First-principles data

Sc2 Te3 Y1 (#194) by r2SCAN+rVV10 → calculated energy gap 0.00 eV
Be1 Ge1 N2 (#33) by TASK → calculated energy gap 4.69 eV; vs measured: Be1 Ge1 N2 (Pmc21): band gap = 4.9 eV (powder, diffuse reflectance)
Br1 Cl1 In2 (#38) by an optimally tuned hybrid with spin-orbit coupling → calculated energy gap 1.59 eV
Cu1 P1 S1 Zn2 (#137) by DFT (r2SCAN) → calculated energy gap 0.61 eV
Ba7 O24 Pb4 Sr1 Ti4 (#166) by hybrid DFT (HSE06) → calculated energy gap 2.40 eV
MgNb2O4 (Pnnm) by DFT-PBEsol → calculated energy gap 1.37 eV
TeO3 (P6322) by r2SCAN+rVV10 → calculated energy gap 0.96 eV; vs measured: TeO3 (VF3-type rhombohedral (phase I, beta-TeO3), R-3c): band gap = 3.25 eV (powder)
As16 B2 Be3 Ga8 Ge1 Si2 (#81) by G0W0 with spin-orbit coupling → calculated energy gap 1.65 eV